As measured, unstrained CeO2 (Fm-3m) has a volume of 13.18 Å³/atom (298 K, diffraction). With LAK, we obtain for ceria (CeO2) (+0.5% biaxial strain in the (111) plane) a volume per atom of 13.9 A^3/atom.
Calculations on the tungsten molybdenum nitride W4MoN5 (P-6m2, #187) with LAK yield a volume per atom of 10.4 A^3/atom.
With DFT (PBEsol), we obtain for the Ru-Cu-Al compound RuCuAl2 (Cmme, #67) (-1.2% uniaxial strain along [100]) a volume per atom of 13.0 A^3/atom.
Calculations on the gallium aluminum arsenide GaAlAs2 (Pmc21, #26) with MACE-MPA-0 (machine-learned potential) yield a volume per atom of 23.6 A^3/atom.
With DFT (PBE), we obtain for the yttrium neodymium oxide YNdO3 (P3m1, #156) (at 4 GPa) a volume per atom of 14.1 A^3/atom.
Calculations on the Au-Ag compound AuAg2 (P-3m1, #164) with EAM (force field) yield a volume per atom of 16.9 A^3/atom.
Calculations on Sn3Si4Ge7 (Cm, #8) with PET-OMat-S (machine-learned potential) yield a volume per atom of 25.0 A^3/atom.
With DFT (PBEsol), we obtain for the Co-Ni-Pd-Zn compound Co3Ni3PdZn (P4mm, #99) a volume per atom of 11.3 A^3/atom.